First-principles data

WC run on B₂S₂Te in I4₁md finished: computed direct gap Eg,dir = 1.944 eV
vdW-DF-C09 run on L12 TaIr₃ in Pm3̄m, +2.25% isotropic strain within the (001) plane finished: volume per atom = 15.1 Å3/atom [lab value: unstrained TaIr3 (Pm-3m): volume 14.67 Å³/atom (diffraction)]
PET-MAD-S 1.6 (machine-learned potential) run on half-Heusler YPdBi in F-43m, +3% uniaxial strain along [110] finished: volume per atom = 25.2 Å3/atom
DFT-PBEsol run on MgLa₂TiO₆ in P4/mmm finished: directionally averaged hole effective mass (harmonic mean) = 0.940 m₀
DFT-PBE run on half-Heusler LiInSn finished: computed energy gap = 0.00 eV
PET-MAD-S 1.6 (machine-learned potential) run on orthorhombic CuSe₂, +1.6% isotropic strain within the (001) plane finished: volume per atom = 19.8 Å3/atom [lab value: unstrained CuSe2 (Pnnm): volume 19.43 Å³/atom (diffraction)]
SevenNet-0+D3(BJ) (machine-learned potential) run on tetragonal BaTiO₃, +2.4% [001] uniaxial strain finished: strain energy Es = 1.407 meV/atom, longitudinal stress in uniaxial tension (+) or compression (−) = 1.353 GPa
PBE+D3(BJ) run on ordered Al₀.₅In₀.₅N in P6̄m2 finished: D_calc = 4.054 g cm⁻³, mean distance to the closest neighbouring atom = 1.953 Å, cell parameter a = 3.382 Å, unit-cell edge length c = 7.021 Å, average In-site bond length (3 nearest neighbors) = 1.953 Å